Simulation summary

W2MoGe2Si4 (Cm, #8), -1.5% uniaxial strain along [010] by MACE-MPA-0 (machine-learned potential) -> strain-induced change in total energy 3.829 meV/atom, uniaxial stress (tension positive) -5.782 GPa
AuZn3 (Pm-3m, #221) by AM05 -> atomic volume 14.5 Å3/atom; vs expt.: AuZn3 (Pm-3n): volume 15.43 Å³/atom (diffraction)
ZnMgFeH6 (F-43m, #216) by MACE-MPA-0+D3(BJ) (machine-learned potential) -> enthalpy of formation -0.24 eV per atom
HfSnS4 (P-3m1, #164), +1.6% uniaxial strain along [11-20] by r2SCAN+D3(BJ) -> cell parameter a 3.644 Å, lattice parameter c 11.77 Å, density 5.173 g/cm^3, ⟨dNN⟩ 2.544 Å, minimum distance from S to its nearest neighbors 2.534 Å, maximum distance from S to its first-shell neighbors 2.577 Å
ThRu2Sn2 (I4/mmm, #139) by PET-OMat-S (machine-learned potential) -> elastic stiffness c44 31.44 GPa, polycrystalline Poisson's ratio ν (Hill average) 0.387
BaSrHfTiO6 (Cm, #8), -1% uniaxial strain along [001] by r²SCAN -> cell parameter a 9.887 Å, lattice parameter b 5.735 Å, lattice parameter c 5.662 Å, density 6.906 g/cm^3, ⟨dNN⟩ 2.147 Å, minimum distance from Ba to its nearest neighbors 2.813 Å
Ta2W2Mo3 (C2/m, #12), -1.6% biaxial strain in the (001) plane by r²SCAN -> cell parameter a 18.02 Å, lattice parameter b 4.445 Å, lattice parameter c 2.836 Å, density 14.95 g/cm^3, ⟨dNN⟩ 2.718 Å, minimum distance from Ta to its nearest neighbors 2.717 Å
HfZrSiGe (Pm, #6), +2% biaxial strain in the (001) plane, other dimensions held by r²SCAN -> ⟨dNN⟩ 2.659 Å, minimum distance from Zr to its nearest neighbors 2.749 Å, maximum distance from Zr to its first-shell neighbors 3.102 Å
FeCo9 (Amm2, #38) by PET-OMat-S (machine-learned potential) -> bulk modulus 104 GPa
Fe3Ni (Pm-3m, #221), on the lattice of Fe3Pd by PBEsol -> ⟨dNN⟩ 2.597 Å, average distance from the Ni site to its 12 nearest neighbors 2.597 Å
Sn2SSe (Pmn21), at 6 GPa by rVV10 -> maximum distance from Se to its first-shell neighbors 2.800 Å, volume strain εV -12.67 %
CsPbBr3 (Pm-3m, #221), on the lattice of CsPbI3 by PBEsol -> me* 0.26 mₑ
Ba3HgCrO6 (C2/c, #15) by r²SCAN -> net spin moment 0.18 Bohr magnetons per atom
AlSb (Cmcm, #63), +3% uniaxial strain along [010], other dimensions held by PBE -> lowest zone-centre optic mode frequency (negative when imaginary) 66.18 1/cm
Ti2CAl (R-3m, #166), at 2 GPa by PBE -> atomic volume 13.9 Å3/atom
NaBi (P4/mmm, #123), at 1.5 GPa by CHGNet 0.3.0 (machine-learned potential) -> atomic volume 28.0 Å3/atom